- As2 Mo1 Nb1 [Imm2], (100) facet, 10.0 Å film: DFT-LDA calculated band gap 0.00 eV
- 1T-HfS2 [P-3m1], freestanding sheet, 2 layers: r2SCAN+rVV10 calculated band gap 1.48 eV; vs measured: bulk HfS2 (P-3m1): band gap = 2.0 eV (indirect)
- Cu1 O1 [P4_2/mmc], (101) facet, 10.2 Å film: RPBE calculated band gap 0.00 eV
- ordered Sn0.5Si0.5C [R3m]: r2SCAN meta-GGA calculated band gap 1.23 eV
- rhombohedral Bi2Te3 [R-3m]: PBEsol+D3(BJ) calculated band gap 0.35 eV; vs measured: band gap = 0.13 eV (rhombohedral tetradymite, earlier experiments)
- MgO [F-43m]: GW (G0W0@PBEsol) calculated band gap 5.59 eV; vs measured: MgO (Fm-3m): band gap = 7.7 eV (direct, optical)
- Cl1 F3 Li4 [Pm-3m]: r2SCAN+D3(BJ)-ATM calculated band gap 8.58 eV
- Ga1 In1 S1 Se1 [P3m1]: PBE+D3(BJ) calculated band gap 0.59 eV
- La1 Ni1 Si2 [Cmcm], (001) facet, 8.2 Å film: r2SCAN+rVV10 calculated band gap 0.00 eV
- ordered InP0.5As0.5 [R3m]: PBE+D3(BJ) calculated band gap 0.18 eV
- ordered InP0.8As0.2 [I-4m2], (100) facet, 6.4 Å film: r2SCAN meta-GGA calculated band gap 0.86 eV
- As3 Ga2 In1 [Imm2], (100) facet, 10.2 Å film: DFT (PBEsol) calculated band gap 0.74 eV
- Mg [R-3m], (0001) surface, 13.1 Å film: DFT (PBE) calculated band gap 0.00 eV; vs measured: bulk Mg (hex, P63/mmc): band gap = 0 eV (a metal, no gap)
- Au2 Mn1 [I4/mmm]: optB86b-vdW calculated band gap 0.00 eV
- chalcopyrite CuInSe2 [I-42d], (110) surface, 6.1 Å film: HSEsol calculated band gap 1.56 eV; vs measured: bulk CuInSe2 (chalcopyrite, I-42d): band gap = 1.0 eV (298 K)
- cubic BAs [F-43m], (110) surface, 11.8 Å film: LAK calculated band gap 0.65 eV; vs measured: BAs (cubic, F-43m): band gap = 2.1 eV (single crystal, (110) face, approximate, interior of cleaved surface, p-type, possible tip-induced band bending, scanning tunnelling spectroscopy)